Computed values

Calculations on NbTa (Pm-3m) with DFT-PBE yield a mean atomic volume of 18.2 Å³ per atom. Calculations on AlAg (I41/amd) with DFT-r2SCAN yield a mean atomic volume of 16.5 Å³ per atom. As measured, AlAg (R-3m) has a volume of 17.18 Å³/atom (diffraction). Calculations on GaInN2 (R-3m) (under biaxial strain of -3% in the (0001) plane) with PET-OMat-S (machine-learned potential) yield a mean atomic volume of 10.9 Å³ per atom. With MACE-MPA-0 (machine-learned potential), we obtain for PtCu2Al (Fm-3m) a mean atomic volume of 13.5 Å³ per atom. Calculations on NaMgAs (P4/nmm) (+1% biaxial strain in the (001) plane) with DFT (LDA) yield a mean atomic volume of 22.1 Å³ per atom. As measured, unstrained NaMgAs (P4/nmm) has a volume of 23.26 Å³/atom (diffraction). With PW91, we obtain for alpha-germanium monotelluride (R3m) (under biaxial strain of +2% in the (0001) plane) a mean atomic volume of 28.6 Å³ per atom. Measurements on unstrained GeTe (Fm-3m) find a volume of 27.16 Å³/atom (diffraction). Calculations on brucite-type H2CdO2 with DFT (LDA) yield a mean atomic volume of 9.2 Å³ per atom. In experiments on H2CdO2 (Cm), the volume is 9.85 Å³/atom (diffraction). With DFT-PBEsol, we obtain for CaF2 (calcium fluoride) (Fm-3m) a mean atomic volume of 13.3 Å³ per atom. When CaF2 (Fm-3m) is measured, the volume is 13.59 Å³/atom (diffraction). Calculations on WNb2CN2 (P-6m2) with DFT-r2SCAN yield a mean atomic volume of 10.8 Å³ per atom. Calculations on face-centered cubic technetium with DFT-r2SCAN yield a mean atomic volume of 14.3 Å³ per atom. Experimentally, Tc (P63/mmc) has a volume of 14.30 Å³/atom (diffraction). Calculations on B2 AuZn with MACE-MPA-0 (machine-learned potential) yield a mean atomic volume of 16.2 Å³ per atom. When AuZn (Pm-3m) is measured, the volume is 16.23 Å³/atom (diffraction). With DFT-r2SCAN, we obtain for antifluorite dipotassium sulfide a mean atomic volume of 33.9 Å³ per atom. As measured, it has a volume of 33.65 Å³/atom (diffraction). With PET-OMAD-S (machine-learned potential), we obtain for TlNaO2 (R-3m) (at p = 3 GPa) a mean atomic volume of 13.0 Å³ per atom. Calculations on ScInN2 (R3m) (+1.6% biaxial strain in the (0001) plane) with MACE-MPA-0+D3(BJ) (machine-learned potential) yield a mean atomic volume of 15.3 Å³ per atom. Calculations on Ta2WCu (P4/mmm) with DFT (LDA) yield a mean atomic volume of 15.2 Å³ per atom. Calculations on cuprite (dicopper oxide) (under biaxial strain of +0.5% in the (001) plane) with DFT (LDA) yield a mean atomic volume of 12.4 Å³ per atom. When unstrained Cu2O (Pn-3m) is measured, the volume is 12.97 Å³/atom (diffraction). Calculations on NaYS2 (sodium yttrium sulfide) (R-3m) (at p = 2 GPa) with SCAN yield a mean atomic volume of 21.6 Å³ per atom. Experimentally, NaYS2 (R-3m) at ambient pressure has a volume of 22.49 Å³/atom (302 K, diffraction). With MACE-MPA-0 (machine-learned potential), we obtain for hexagonal La2O2S (P-3m1) (+2.4% biaxial strain in the (0001) plane) a mean atomic volume of 20.5 Å³ per atom. Experiment gives unstrained La2O2S (P-3m1) a volume of 19.70 Å³/atom (diffraction). With DFT-r2SCAN, we obtain for MgScGe (P63/mmc) a mean atomic volume of 18.9 Å³ per atom. With EAM (force field), we obtain for D022 titanium trialuminide (uniaxially strained by -2% along [110]) (remark: doubtful: it relaxed to a cell whose proportions differ from the given one's by over 8%) a mean atomic volume of 16.6 Å³ per atom. Calculations on alpha-tantalum hemicarbide (P-3m1) (uniaxially strained by +2% along [0001]) with DFT-PBEsol yield a mean atomic volume of 13.8 Å³ per atom. Experimentally, unstrained Ta2C (P-3m1) has a volume of 13.77 Å³/atom (293 K, diffraction). Calculations on CuNa2O2 (I4/mmm) with SevenNet-l3i5 (machine-learned potential) yield a mean atomic volume of 14.5 Å³ per atom. With DFT (LDA), we obtain for 2H-tin(IV) sulfide a mean atomic volume of 21.7 Å³ per atom. With DFT-PBEsol, we obtain for delafossite CuLaO2 a mean atomic volume of 17.7 Å³ per atom. As measured, it has a volume of 18.10 Å³/atom (diffraction). Calculations on alpha-calcium (at p = 6 GPa) with DFT-PBEsol yield a mean atomic volume of 32.0 Å³ per atom. When Ca (Fm-3m) at ambient pressure is measured, the volume is 43.34 Å³/atom (diffraction). With DFT-PBE, we obtain for NaCl-type strontium sulphide (uniaxially strained by +0.5% along [001]) a mean atomic volume of 28.2 Å³ per atom. When unstrained SrS (Fm-3m) is measured, the volume is 27.27 Å³/atom (diffraction). With DFT-PBEsol, we obtain for InAlP2 (P-4m2) a mean atomic volume of 22.8 Å³ per atom. With PET-OMAD-S (machine-learned potential), we obtain for AuCu3-type In3Y (Pm-3m) a mean atomic volume of 23.8 Å³ per atom. As measured, it has a volume of 24.33 Å³/atom (diffraction). Calculations on CaC2-type lanthanum dicarbide (under biaxial strain of -1.2% in the (001) plane) with DFT (LDA) yield a mean atomic volume of 15.7 Å³ per atom. As measured, unstrained LaC2 (I4/mmm) has a volume of 16.95 Å³/atom (diffraction). Calculations on TiN (titanium mononitride) with DFT-r2SCAN yield a mean atomic volume of 9.5 Å³ per atom. In experiments on it, the volume is 9.49 Å³/atom (diffraction). Calculations on fcc Ir (Fm-3m) (at 7.5 GPa) with DFT-PBE yield a mean atomic volume of 14.2 Å³ per atom. Experiment gives Ir (Fm-3m) at ambient pressure a volume of 14.15 Å³/atom (diffraction). Calculations on ZnSe (zinc(II) selenide) (under biaxial strain of -2.4% in the (001) plane) with DFT-PBEsol yield a mean atomic volume of 21.9 Å³ per atom. When unstrained ZnSe (F-43m) is measured, the volume is 22.55 Å³/atom (diffraction).